Within SevenNet-0 (machine-learned potential), PtNiGe3 [P3m1] is found to have a C<sub>11</sub> of 123.1 GPa, a C<sub>12</sub> of 128.8 GPa, a C<sub>13</sub> of 103.3 GPa, a C<sub>33</sub> of 128.4 GPa and a C<sub>44</sub> of -6.18 GPa. Experiment gives Cu3Al (phase not stated) a formation enthalpy of -0.182 eV/atom (298 K). Cu<sub>3</sub>Al [Pmmm, no. 47] was studied in LAK, where its ΔH<sub>f</sub> equals -0.1 eV atom⁻¹. Within PBE, InAlO3 [R3c] (-2% biaxial strain in the (0001) plane) is found to have an out-of-plane strain ε<sub>⊥</sub> for the (0001) orientation of 1.404 %. Mg2CdIn2SiO8 [Cm] (-0.8% biaxial strain in the (001) plane) was studied in r2SCAN (remark: doubtful), where its reciprocal of the direction-averaged inverse hole effective mass equals 2.340 mₑ. Within r2SCAN, ordered CdS0.25Se0.25Te0.5 [Pm] (remark: doubtful: it includes the strain energy of another functional's geometry) is found to have a ΔH<sub>f</sub> of -0.6 eV atom⁻¹. Within PBE0@PBE, Sr<sub>2</sub>ZrGeO<sub>6</sub> [Fm-3m, no. 225] is found to have a calculated band gap E<sub>g</sub> of 6.7 eV. MgCdS2 [R-3m] (+1.5% biaxial strain in the (0001) plane, other dimensions held) was studied in PBEsol, where its reciprocal of the direction-averaged inverse hole effective mass equals 0.689 mₑ. When unstrained VBO3 (R-3c) is measured, the saturation moment per atom is 0.362 μB (single crystal, static magnetisation). calcite-type VBO<sub>3</sub> (-2.4% biaxial strain in the (0001) plane) was studied in PBEsol, where its magnetic moment equals 0.4 μ_B/atom. Within PBEsol, NaSbO<sub>2</sub> [P4mm, no. 99] (-2% biaxial strain in the (110) plane) (remark: doubtful) is found to have a ⟨ε<sub>∞</sub>⟩ of 6.840 and a zero-frequency electronic refractive index (directional average) of 2.615. Within PBEsol, TaNiSi [F-43m, no. 216] is found to have a volume per atom of 15 Å³ per atom. Nb<sub>2</sub>PtPdSi<sub>2</sub> [Pmn2<sub>1</sub>, no. 31] (+3% biaxial strain in the (001) plane, other dimensions held) was studied in PBEsol, where its mean nearest-neighbor separation equals 2.514 Å, its minimum distance from Nb to its nearest neighbors equals 2.684 Å and its longest center-to-vertex distance in the Nb coordination polyhedron equals 3.530 Å. Measurements on unstrained MgO (Fm-3m) find a volume of 9.35 Å³/atom (300 K, diffraction). MgO [Fm-3m] (+1.5% biaxial strain in the (111) plane) was studied in LDA, where its volume per atom equals 9 Å³ per atom.